crystal  space group  case  functional  remark  result  lab value
MgCd2Te3  Cc  -0.5% uniaxial strain along [010]  MN12-SX  -  computed smallest direct gap 2.078 eV  -
ZnGeP2  Fdd2, orthorhombic  -  DFT-r2SCAN  -  onset of strong absorption (10 per μm) 2.338 eV; reflectance at 589 nm 36.46 %; refractive index at 589 nm 4.046; refractive index at 193 nm 1.661; extinction coefficient at 193 nm 2.698  ZnGeP2 (I-42d): refractive index 3.14 (at 2300 nm)
Rb3KZn2Pb2  Pm  -2.25% biaxial strain in the (001) plane  DFT-r2SCAN  -  computed smallest direct gap 0.625 eV  -
Ag7AuIn2Sb  Cm, monoclinic  -  r2SCAN+SOC  -  density of states within about 0.4 eV of the Fermi level 0.287 states/eV per atom  -
Al7PAs6  R3m, rhombohedral  (0001) biaxial strain, ε_∥ = +2%, ε_⊥ = 0  PET-MAD-S 1.6 (machine-learned potential)  -  energy relative to the unstrained cell 9.656 meV/atom; mean in-plane stress, positive in tension 3.253 GPa  -
SnFe3  Pm-3m, cubic  -  OFR2  -  net moment 1.8 μB/atom  SnFe3 (P63/mmc): net moment 1.7 μB/atom (at 2 K, by SQUID magnetometry, on a single crystal)
UAu2  Cmmm, orthorhombic  -  AM05+SOC  -  density of states within about 0.4 eV of the Fermi level 1.588 states/eV per atom; largest spin moment on one atom 2.186 μB; largest orbital moment on one atom, in size 1.462 μB  UAu2 (P6/mmm): ordered moment 1 μB (for U, 2 K, magnetometry and neutron diffraction)
Hf6PbAs2  P3  on the lattice of Hf6GeAs2  SOGGA  -  computed band gap 0.0 eV  -
Na2H11PO8  Pmn2_1, orthorhombic  +1.5% uniaxial strain parallel to [100]  rVV10  -  volume 10 Å³/atom  unstrained Na2H11PO8 (Pmn21): volume 9.72 Å³/atom (diffraction)
MgPd2Ag  F-43m, cubic  -  DFT-HSE06  -  lowest optical phonon at the zone centre (negative if imaginary) 117.5 cm⁻¹  -
W2Ru5  R-3m, rhombohedral  +1.2% biaxial strain parallel to (0001)  DFT-HSE06  -  density of states within about 0.2 eV of the Fermi level 0.822 states/eV per atom; energy relative to the unstrained cell 7.063 meV/atom; mean in-plane stress, positive in tension 6.875 GPa  -
Tl2SbBi  Ima2, orthorhombic  -  DFT-r2SCAN  -  energy of formation 0.1 eV/atom  -
L12 Pt3Ag  Pm-3m  +0.75% uniaxial strain along [111]  PET-MAD-S 1.6 (machine-learned potential)  -  volume 16 Å³/atom  unstrained Pt3Ag (Pm-3m): volume 14.83 Å³/atom (diffraction)
C10H24Cu2N4O8  P-1, triclinic  pressure: 8 GPa  rVV10  not the ground state; doubtful: two programs disagree under rVV10  hole mass (harmonic mean over directions) 2.752 m_e; largest spin moment on one atom 0.000 μB  -
CeFe3B2  P6/mmm, hexagonal  -  DFT-PBEsol  -  energy of formation -0.4 eV/atom  -
Ca3NbFe2S9  P-3m1  -  DFT-r2SCAN  -  volume 21 Å³/atom  -
Mn2CrSi  I4/mmm, tetragonal  -  SevenNet-l3i5 (machine-learned potential)  doubtful: it relaxed to a cell whose proportions differ from the given one's by over 8%; without LO-TO splitting  top optical phonon 354 cm-1  -
MnFe3Al2  P-3m1, trigonal  -  SevenNet-l3i5 (machine-learned potential)  -  elastic constant C44 65.28 GPa; Poisson's ratio (Hill average) 0.313; longitudinal speed of sound in a polycrystal 6.446 km/s; transverse speed of sound in a polycrystal 3.364 km/s; elastic Debye temperature 494.4 K  -
NiS2  P-3m1, trigonal  -  BEEF-vdW  -  energy of formation -0.2 eV/atom  NiS2 (Pa-3): formation enthalpy -140 kJ/mol, or -0.49 eV/atom (298 K)
LiBSe2  I-42d, tetragonal  -1% uniaxial strain parallel to [001]  DFT-HSE06  -  mean electron mass 0.39 m_e  -
Mg2Zn3S3Te2  R3m, rhombohedral  -  MACE-MPA-0 (machine-learned potential)  -  volume 25 Å³/atom  -
rosiaite-type PbSb2O6  -  -  LAK  -  volume 15 Å³/atom  volume 14.49 Å³/atom (diffraction)
NbCrMo4  Cmmm, orthorhombic  -  DFT-PBEsol  -  bulk modulus 257 GPa  -
6R-TaSe2  R3m, rhombohedral  +0.5% biaxial strain parallel to (0001)  r2SCAN+rVV10  -  volume 22 Å³/atom  unstrained TaSe2 (P63/mmc): volume 21.58 Å³/atom (diffraction)
C6H3Cl2NO2  P2_1/m, monoclinic  pressure: 6 GPa  r2SCAN+D3(BJ)  -  volume 10 Å³/atom  C6H3Cl2NO2 (P21/m) at ambient pressure: volume 13.26 Å³/atom (293 K, diffraction)
Mn5CuGe2  Amm2  -1% uniaxial strain along [010]  DFT-HSE06  -  net moment 2.5 μB/atom  -
CO2-III  Cmce  +2.25% biaxial strain in the (010) plane  r2SCAN+D3(BJ)  -  energy relative to the unstrained cell 0.761 meV/atom; mean in-plane stress, positive in tension 0.369 GPa  -
LiY2RuO6  C2/m, monoclinic  pressure: 5 GPa  DFT-PBEsol  -  net moment 0.3 μB/atom  -
NiPdAuZn3  I4/mmm, tetragonal  -  DFT-PBEsol  -  volume 13 Å³/atom  -
CdSiN2  P-6m2, hexagonal  -  PET-MAD-S 1.6 (machine-learned potential)  doubtful: it includes the strain energy of another functional's geometry  energy of formation 1.0 eV/atom  -
Tl2Se  P-3m1, trigonal  in the In2Se lattice  r2SCAN+rVV10  doubtful  mean Fermi velocity 8.129 10⁵ m/s  -
MgHg3S4  R3m  +1% uniaxial strain along [1-100]  DFT-PBEsol  -  volume 25 Å³/atom  -